Q: What does r²SCAN give for Li2BaGeS4 in I-42m?
A: The volume is 22.6 Å³ per atom.

Q: What does r2SCAN+rVV10 give for Cs2PbCdBr6 (cesium lead cadmium bromide) in Fm-3m, No. 225?
A: The density is 4.82 g/cm³ and the cohesive energy is 2.96 eV/atom.

Task: estimate the r²SCAN result for La6Mn4Co9Sb (lanthanum manganese cobalt antimonide) in I4/mcm, No. 140.
Answer: volume 19.9 Å³ per atom

Task: estimate the r2SCAN+D3 result for SbSeOF7 in P1, No. 1.
Answer: calculated band gap 5.40 eV

Q: What does G0W0 with spin-orbit coupling give for RbTl4F5 in I4/m?
A: The calculated band gap is 4.60 eV.

Task: estimate the r²SCAN result for TaNiIr2 in Cmcm.
Answer: density 18.48 g/cm³, cohesive energy 7.30 eV/atom and states at Fermi level 0.529 per eV per atom

Q: What does optB86b-vdW give for Se8IBr in P1, No. 1?
A: The volume is 27.4 Å³ per atom.

Task: estimate the HSE result for Al2SiS in I-42d.
Answer: calculated band gap 1.75 eV

Q: What does GGA-PBE give for BaZn(SeO3)2 in P2_1/m, No. 11?
A: The formation energy is -1.44 eV per atom.

Q: What does GGA-PBEsol give for Li7PH4 in I4/mmm, No. 139?
A: The volume is 9.9 Å³ per atom.

Q: What does HSE give for CaMgZnN2 (calcium magnesium zinc nitride) in P3m1, No. 156?
A: The calculated least direct gap is 2.38 eV and the density is 4.15 g/cm³.
Experimentally, CaMgZnN2 (alloy, P-3m1) has a band gap of 2.45 eV (300 K, band-to-band photoluminescence peak).

Task: estimate the r²SCAN result for CaMn2N2 (calcium manganese nitride) in I-4m2, No. 119.
Answer: net magnetic moment 0.00 μB per atom

Task: estimate the HSE06+D3 result for LiSnF3 (lithium tin fluoride) in R-3, No. 148.
Answer: calculated least direct gap 4.65 eV, density 4.01 g/cm³ and energy above competing phases 35 meV/atom

Q: What does r2SCAN+rVV10 give for Ba3BAs3 in P6_3/m, No. 176?
A: The net magnetic moment is 0.00 μB per atom.

Q: What does r²SCAN give for Ag2SrTa2O7 (silver strontium tantalum oxide) in C2/m, No. 12?
A: The volume is 14.2 Å³ per atom.

Task: estimate the GGA-PBE result for K2La2Ti3O10 (potassium lanthanum titanium oxide) in I4/mmm, No. 139.
Answer: volume 13.5 Å³ per atom

Q: What does GGA-PBE give for boron monophosphide in P6_3mc, No. 186?
A: The volume is 11.8 Å³ per atom.
Experimentally, BP (F-43m) has a volume of 11.68 Å³/atom (diffraction).

Q: What does r²SCAN give for Bi2OSe2 in Pnma, No. 62?
A: The volume is 24.6 Å³ per atom.

Q: What does GGA-PBE give for CuBS2 in Pna2_1, No. 33?
A: The shear modulus is 65 GPa and the Young's modulus is 164 GPa.

Task: estimate the r²SCAN result for RhSbP in P2_1/c, No. 14.
Answer: net magnetic moment 0.00 μB per atom

Task: estimate the GGA-PBE result for Cr2MnC2 (chromium manganese carbide) in Pnma, No. 62.
Answer: formation energy -0.10 eV per atom

Task: estimate the r²SCAN result for MoRhSi (molybdenum rhodium silicide) in Pnma, No. 62.
Answer: shear modulus 120.4 GPa and Young's modulus 312 GPa

Q: What does rev-vdW-DF2 give for CdInO2Cl in P-3m1?
A: The net magnetic moment is 0.00 μB per atom.

Q: What does GGA-PBE give for Sc2RuB6 (scandium ruthenium boride) in Pmma, No. 51?
A: The volume is 9.6 Å³ per atom.

Q: What does r²SCAN give for CoMn2Fe3O8 (cobalt manganese iron oxide) in P-1, No. 2?
A: The largest atomic moment is 3.81 μB, the magnetisation is 0.55 T, the size of the spin polarisation at Fermi level is 93 % and the lead of parallel spins over the best other order is -266 meV per magnetic atom.

Task: estimate the GGA-PBE result for RuIn3 in P42/mnm.
Answer: calculated least direct gap 0.60 eV

Q: What does PBE+U give for Bi2CoFeO6 (bismuth cobalt iron oxide) in I4mm, No. 107?
A: The volume is 13.8 Å³ per atom.

Task: estimate the r²SCAN result for Ta4RuC3 (tantalum ruthenium carbide) in P3m1, No. 156.
Answer: formation energy -0.57 eV per atom

Q: What does r²SCAN give for CaPrMn2O6 in P21/m (remark: 4f moments left out)?
A: The largest atomic moment is 2.99 μB, the magnetisation is 0.74 T, the size of the spin polarisation at Fermi level is 100 % and the lead of parallel spins over the best other order is 23 meV per magnetic atom.
In experiments on Pr0.5Ca0.5MnO3 (alloy, perovskite, Pnma), the saturation moment per atom is 0.68 μB (single crystal, in a saturating field, 1.4 K, field-induced ferromagnetic phase above 25 T, extrapolated to zero field; ground state antiferromagnetic, pulsed-field induction magnetization).

Q: What does r2SCAN+rVV10 give for Rb2ThI4Cl2 in I4/mmm, No. 139?
A: The calculated least direct gap is 3.55 eV.

Q: What does HSE give for Li3SbSe4 in P-42m, No. 111?
A: The volume is 26.9 Å³ per atom.

Q: What does r²SCAN give for Pb2BiO2(PO4) in Cmc2_1, No. 36?
A: The density is 7.88 g/cm³, the energy above competing phases is 11 meV/atom and the cohesive energy is 4.62 eV/atom.